Simulation summary

| Crystal | Space group | Case | measured | Theory | Remark | Result |
|---|---|---|---|---|---|---|
| PbIBr2 | C2/m | - | - | rev-vdW-DF2 | - | theoretical energy band gap 0.32 eV |
| Cu2 Ge1 O4 Sr1 | I-42m, tetragonal | - | - | hybrid DFT (HSE06) | doubtful | theoretical minimum direct band gap 1.747 eV |
| C₁₀H₈N₂ | P2₁/c, monoclinic | - | volume = 10.67 Å³/atom (100 K, diffraction) | HSE06+D3 | - | volume per atom 10.5 Å^3/atom |
| Hf3TiS8 | - | sheet, +3% biaxial strain in its plane | - | hybrid DFT (HSE06) | - | mean NN distance 2.517 Å; out-of-plane distance between the outermost atoms 2.833 Å; distance from sulfur to the closest atom in its first coordination shell 2.445 Å; maximum first-shell bond length around sulfur 2.585 Å |
| O8 Sr6 Ta1 | Fm-3m, cubic | - | - | DFT (r2SCAN) | - | formation energy per atom -3.02 eV/atom |
| Fe5 Nb4 Sc1 | P4/mmm, tetragonal | - | - | vdW-DF | - | net magnetic moment μ 0.30 μ_B/atom |
| mercuric cyanamide | P2₁/c, monoclinic | - | - | LAK | - | median optical transition energy E_med 6.878 eV |
| ordered AlP₀.₁₂₅As₀.₃₇₅Sb₀.₅ | C2, monoclinic | -0.75% strain applied along the [010] axis | - | DFT (PBEsol) | doubtful | electron band mass 0.32 m0 |
| Ag1 Au3 Sb1 | C2/c, monoclinic | - | - | hybrid DFT (HSE06) | - | formation energy per atom 0.02 eV/atom |
| Ag6 Co1 Ni1 | Cmmm, orthorhombic | - | - | DFT (PBEsol) | - | volume per atom 15.3 Å^3/atom |
| ordered Nb₀.₅Ta₀.₅ | Cmmm, orthorhombic | - | - | vdW-DF-cx | - | density of states N(E) averaged over approximately E_F ± 0.2 eV 1.444 states/eV per atom; Fermi velocity averaged over the Fermi surface 5.278 10⁵ m/s |
| Ba3 Gd2 Se6 | I4/mmm, tetragonal | lattice parameters set to Ba₃Lu₂Se₆ values | - | DFT (PBEsol) | - | net magnetic moment μ 1.27 μ_B/atom |
| tetragonal zircon BiVO4 | I41/amd | -0.8% biaxial strain in the (100) plane | - | MACE-MPA-0 (machine-learned potential) | - | E(ε) − E(0) 1.623 meV per atom; ⟨σ_∥⟩ (tension positive) -2.237 GPa |
| C₁₆H₁₀ZnN₄S₄ | C2, monoclinic | +2% biaxial strain parallel to (010) | - | HSE06+D3(BJ) | - | theoretical minimum direct band gap 3.701 eV; directionally averaged hole effective mass (harmonic mean) 3.954 m0 |
| Li8 O8 Sn1 Zr1 | Amm2, orthorhombic | - | - | MS0 | doubtful | directionally averaged hole effective mass (harmonic mean) 5.178 m0 |
| Co1 Cu1 Sr1 Zn1 | R3m, rhombohedral | - | - | hybrid DFT (HSE06) | - | volume per atom 22.1 Å^3/atom |
| Au1 Cu1 Fe1 Pt1 | I-4m2, tetragonal | - | - | DFT (LDA) | - | orbital part of the moment on the most strongly magnetic element 0.060 μ_B |
| Co4 Ni1 Rh1 | P-6m2, hexagonal | - | - | PBEsol+DMFT | - | highest long-lived on-site d-electron moment in the paramagnetic (PM) phase 0.822 μ_B; max. d-shell μ_inst 1.633 μ_B; quasiparticle mass enhancement factor m*/m_b 2.144 |
| C8H20Cu2I2N4S4 | P-1 | -0.75% biaxial strain in the (010) plane | - | DSH+SOC | - | theoretical energy band gap 4.88 eV |
| ordered PbGe₀.₇₅Sn₀.₂₅ | Cmm2, orthorhombic | +1% biaxial strain parallel to (100) | - | DFT (PBEsol) | - | volume per atom 33.1 Å^3/atom |
| Ba2NiAg3Si2 | P3m1 | - | - | hybrid DFT (HSE06) | - | elastic tensor component C33 89.46 GPa; elastic tensor component C44 11.68 GPa; isotropic Poisson ratio (VRH) 0.319; longitudinal sound speed in the polycrystalline material 3.647 km/s; polycrystalline shear wave velocity 1.881 km/s; elastic Debye temperature θ_D 217.0 K |
| Ba2UCuO6 | I4/m | - | - | DFT (r2SCAN) | doubtful: the cell is unstable against strain in DFT | B_0 107 GPa |
| Lu2 Nb1 O7 Sc1 | Cmcm, orthorhombic | - | - | DFT (PBEsol) | - | theoretical minimum direct band gap 2.779 eV |
| ordered SrPt₂Ga₁.₅Al₀.₅ | P-4m2, tetragonal | -1% strain applied along the [001] axis | - | DFT (PBEsol) | - | density of states N(E) averaged over approximately E_F ± 0.2 eV 0.519 states/eV per atom; E(ε) − E(0) 0.581 meV per atom; longitudinal stress in uniaxial tension (+) or compression (−) -0.665 GPa |
| O6 Pb1 Sn2 Zr1 | P4mm, tetragonal | under an applied pressure of 7.5 GPa | - | SCAN | - | theoretical minimum direct band gap 2.668 eV |
| As2 Ba2 Ca1 | Ibam, orthorhombic | - | - | DFT (r2SCAN) | - | volume per atom 35.9 Å^3/atom |
| Li2HfZr3N6 | Cm | at 6 GPa | - | hybrid DFT (HSE06) | - | theoretical minimum direct band gap 2.857 eV |
| Ag2 Co2 Ir3 | Cm, monoclinic | +1.6% biaxial strain parallel to (001) | - | DFT (PBEsol) | - | volume per atom 14.0 Å^3/atom |
| Ag4 Au3 | Immm, orthorhombic | ε = +2.25% along [100], all other strain components zero | - | EAM (force field) | - | E(ε) − E(0) 4.774 meV per atom; longitudinal stress in uniaxial tension (+) or compression (−) 3.801 GPa |
| C1 Cr3 P1 | Cmcm, orthorhombic | - | - | MS-PBEl | doubtful: it includes the strain energy of another functional's geometry | formation energy per atom -0.09 eV/atom |
| Ag2 Mn1 S4 Si1 | I-42m, tetragonal | magnetic ordering: 120° spiral | - | B3LYP | - | maximum atom-resolved spin moment 4.198 μ_B; energy difference ΔE with respect to the FM-initialised solution -4.203 meV per Mn atom |
| Fe1 Ir1 Pt6 | I4/mmm, tetragonal | +2% biaxial strain parallel to (001) | - | DFT (PBEsol) | - | density of states N(E) averaged over approximately E_F ± 0.2 eV 0.927 states/eV per atom; spin polarization near the Fermi level 12.50 %; maximum atom-resolved spin moment 3.132 μ_B; MAE density (easy axis if positive) -4.652 MJ/m³; orbital part of the moment on the most strongly magnetic element 0.070 μ_B; E(ε) − E(0) 13.11 meV per atom |